First-principles data

DD-RSH-CAM run on zirconium molybdate (ZrMo2O8) [P-3m1], ε_[1-100] = +1%, uniaxial finished: calculated Eg = 6.18 eV
PBEsol run on K2In2IBr5 [P1] finished: isotropic shear modulus μ (Hill approximation) = 5.14 GPa, E_Hill = 13.93 GPa, Poisson's ratio (Voigt–Reuss–Hill average) = 0.354, speed of sound (longitudinal, polycrystalline) = 2.447 km s⁻¹, polycrystalline transverse sound velocity = 1.162 km s⁻¹
N12 run on MgV2O4 (magnesium vanadium oxide) [I4_1/amd], at p = 2.5 GPa finished: cell volume per atom = 10.0 Å3/atom; vs experimental value: MgV2O4 (Fd-3m) at ambient pressure: volume = 10.66 Å³/atom (diffraction)
rMS-RPBEl run on BaPb2Te3 [P-3m1], -1% biaxial strain in the (0001) plane finished: cell volume per atom = 37.8 Å3/atom
r2SCAN run on LaCu3O4 (lanthanum copper oxide) [Pm-3n] finished: a-axis length = 5.742 Å, theoretical density = 6.905 g/cm3, mean NN distance = 2.087 Å
HSE03 run on PbFBr, sheet, in the unit cell of PbFI finished: ionization potential (IP) = 7.75 eV
MACE-MPA-0 (machine-learned potential) run on NiCd8 intermetallic [I4/mmm] finished: cell volume per atom = 20.4 Å3/atom
LDA run on MnRu5Si4 [P4/mmm] (remark: not the ground state; doubtful) finished: degree of spin polarisation around EF = 48.85 %
rMS-RPBEl run on MgBeZn2O4 (magnesium beryllium zinc oxide) [I-42m] finished: cell volume per atom = 10.7 Å3/atom
r2SCAN run on RhNi6Ag intermetallic [P4/mmm], in the unit cell of RhNi6Cu finished: total magnetic moment per atom = 0.62 μ_B/atom
r²SCAN+D3(BJ) run on Ta2HfS2Se4 [P3m1] finished: cell volume per atom = 22.7 Å3/atom
r2SCAN run on FeCo5Li2 intermetallic [I4/mmm], ε_[100] = -2.4%, uniaxial finished: density of electronic states g(E) within roughly 0.2 eV on either side of the Fermi level = 0.819 states/eV per atom, degree of spin polarisation around EF = -71.63 %, maximum spin magnetic moment on a single atom = 2.736 μ_B